Computed values

Compound, Space group, System, Theory, Remark, Result, observed
Li2BeSiTe4, P1, -, DFT (PBEsol), -, largest Be–ligand distance in the first coordination shell 2.452 Å, -
FeIr4Mg3, P4/mmm, -, DFT (r2SCAN), -, atomic volume 14.3 Å³ per atom, -
BaSr2CaMg4Co4Ga8, I4/mmm, -, DFT (PBEsol), -, calculated VBM–CBM gap 0.00 eV, -
Ag6AsPS8, Pm, using the Ag6AsPSe8 cell parameters, DFT (PBEsol), -, orientationally averaged effective hole mass (harmonic average) 0.936 m_0, -
BaNb2O6, Pmma, -, M06-SX, -, calculated VBM–CBM gap 3.88 eV, "BaNb2O6 (C2221): band gap 3.77 eV (powder, diffuse reflectance)"
CsCl-type CaSe, -, -, DFT (PBEsol), -, atomic volume 23.2 Å³ per atom, -
Cu2Cd2PSb, R3m, -, DFT (PBEsol), doubtful, lattice parameter c 24.60 Å, -
SnVS2Se2, P-6m2, -, hybrid DFT (HSE06), doubtful: it includes the strain energy of another functional's geometry, E_f -0.38 eV atom⁻¹, -